When SrBaO4 in C2/m is calculated with vdW-DF2, the volume is 16.5 Å³ per atom. When InGa5N5Sb in P3m1 is calculated with r²SCAN+SOC, the volume is 14.9 Å³ per atom. We ran DFT-PBEsol on AlPd2Mg2 in Immm, No. 71 (uniaxial [001] strain of +1.5%) and found that its volume is 17.3 Å³ per atom. Experimentally, BaNbO3 (Pm-3m) at ambient pressure has a volume of 13.18 Å³/atom (diffraction). When cubic perovskite BaNbO3 in Pm-3m (at 5 GPa) is calculated with DFT-PBEsol, the volume is 13.2 Å³ per atom. When IrSn2 (Fm-3m) is measured, the volume is 21.22 Å³/atom (diffraction). We ran PET-MAD-S 1.6 (machine-learned potential) on IrSn2 in Fm-3m and found that its volume is 21.6 Å³ per atom. When BeRb2Cs2As2 in R-3m, No. 166 is calculated with DFT-r2SCAN, the volume is 41.2 Å³ per atom. When Al3AuCa3Si2 in P-62m, No. 189 is calculated with DFT-PBEsol, the volume is 19.8 Å³ per atom. We ran DFT-PBEsol on ZrAgKF6 in P312, No. 149 and found that its volume is 18.6 Å³ per atom.